Calculated properties

With DFT (PBEsol), we obtain for Fe<sub>2</sub>PdAl<sub>3</sub> (space group P-3m1) a N(E) within ~0.4 eV of E<sub>F</sub> of 0.777 states/eV per atom, a G<sub>H</sub> of 115.2 GPa, a Young's modulus E in the Hill approximation of 286.7 GPa, a highest phonon frequency at q = 0 for the cell used in the calculation of 368.2 cm-1, a FeAl–PdAl mixing energy (Pm-3m endmembers as reference) of 2.773 meV atom⁻¹ and a polycrystalline Poisson's ratio ν (Hill average) of 0.244.
Experimentally, unstrained SiC (4H, P63mc) has a thermal conductivity of 345 W/(m K) (single crystal, along c, 300 K, semi-insulating). Experimentally, unstrained SiC (6H, P63mc) has a thermal conductivity of 490 W/(m K) (single crystal, in the basal plane, 300 K, high purity). Experimentally, unstrained SiC (phase not stated) has a thermal conductivity of 5 W/(cm K). Calculations on 8H-SiC (space group P6<sub>3</sub>mc) ((0001) in-plane biaxial strain of +0.5%) with DFT (PBEsol) yield a min. optical phonon freq. at Γ (imag. as negative) of 109.7 cm-1, a Tr(κ<sub>L</sub>)/3 at 300 K of 327.6 W m-1 K-1, a basal-plane (⊥ c) lattice thermal conductivity at T = 300 K of 368.5 W m-1 K-1, a c-axis κ<sub>lat</sub> at 300 K of 245.8 W m-1 K-1 and an isotropic average of the lattice thermal conductivity tensor at 300 K in the absence of isotopic disorder of 368.4 W m-1 K-1.
With r²SCAN+D3(BJ), we obtain for Nb<sub>2</sub>S (space group P4/nmm) (uniaxial [110] strain of +3%, laterally clamped) a min. optical phonon freq. at Γ (imag. as negative) of 59.63 cm-1.
Calculations on RuRhPtAl<sub>3</sub> (space group Amm2) ((001) in-plane biaxial strain of -3%) with PET-OMAD-S (machine-learned potential) yield a min. optical phonon freq. at Γ (imag. as negative) of 115.7 cm-1.
Calculations on PdPbF<sub>6</sub> (space group R-3) with PET-MAD-S 1.6+D3(BJ) (machine-learned potential) yield a C<sub>44</sub> of 17.10 GPa, a polycrystalline Poisson's ratio ν (Hill average) of 0.352, a polycrystalline longitudinal sound velocity of 2.609 km s⁻¹, a speed of sound (shear waves, polycrystal) of 1.246 km s⁻¹ and a θ<sub>D</sub> from elastic constants of 169.3 K.
In experiments on ZrGa2 (Cmmm), the volume is 17.69 Å³/atom (diffraction). Calculations on ZrGa2 (space group Cmcm) with DFT-LDA yield an average volume per atom of 17.5 Å³/atom.
Calculations on In7N3Sb4 (space group R3) (at 6 GPa) with DFT-LDA yield an average volume per atom of 22.2 Å³/atom.
Calculations on CaAl<sub>2</sub>S<sub>4</sub> (space group I422) with DFT (PBEsol) yield a min. optical phonon freq. at Γ (imag. as negative) of 74.64 cm-1, a ⟨ε<sub>∞</sub>⟩ of 5.276, a Tr(κ<sub>L</sub>)/3 at 300 K of 2.906 W m-1 K-1, a basal-plane (⊥ c) lattice thermal conductivity at T = 300 K of 1.468 W m-1 K-1, a c-axis κ<sub>lat</sub> at 300 K of 5.783 W m-1 K-1 and an isotropic average of the lattice thermal conductivity tensor at 300 K in the absence of isotopic disorder of 2.927 W m-1 K-1.
Calculations on HgSbP (space group R3m) with DFT (PBEsol) yield a formation energy per atom of 0.13 eV per atom.
With PET-OMAD-S (machine-learned potential), we obtain for V<sub>4</sub>W (space group R-3m) (at 12 GPa) a min. optical phonon freq. at Γ (imag. as negative) of 160.0 cm-1.
With DFT (PBEsol), we obtain for YHfCu<sub>4</sub> (space group P4/mmm) a C<sub>33</sub> of 179.8 GPa, a C<sub>44</sub> of 49.86 GPa, a ħω_p (directional average) of 3.796 eV, an unscreened plasma energy in the basal plane of 4.383 eV, a bare c-axis plasma frequency ω<sub>p</sub>,c of 2.192 eV and a product of resistivity and electron mean free path, averaged over directions of 16.66 10⁻¹⁶ Ω m².
Calculations on Li<sub>2</sub>PbGeSe<sub>3</sub>S (space group Cm) with MS0 yield an average electron effective mass of 0.43 m_0.
With rVV10, we obtain for Zr<sub>3</sub>SeTe<sub>5</sub> (space group P3m1) ((0001) in-plane biaxial strain of +0.8%) an average volume per atom of 30.8 Å³/atom.
Calculations on NbRuO<sub>4</sub> (space group Cmmm) with DFT (PBEsol) yield a min. optical phonon freq. at Γ (imag. as negative) of -185.9 cm-1.
In experiments on NaAgC2 (P4/mmm), the highest zone-centre phonon is 1965 cm⁻¹ (powder, Raman). With MACE-MPA-0 (machine-learned potential), we obtain for NaAgC<sub>2</sub> (space group P4/mmm) (remark: without LO-TO splitting) an ω<sub>max</sub>(Γ) of 1930 cm-1.
With optPBE-vdW, we obtain for Pd<sub>2</sub>AuCu<sub>3</sub> (space group P4/mmm) a N(E) within ~0.2 eV of E<sub>F</sub> of 0.262 states/eV per atom, a C<sub>11</sub> of 143.0 GPa, a C<sub>12</sub> of 143.3 GPa, a C<sub>13</sub> of 130.8 GPa, a C<sub>33</sub> of 174.2 GPa and a C<sub>44</sub> of 81.71 GPa.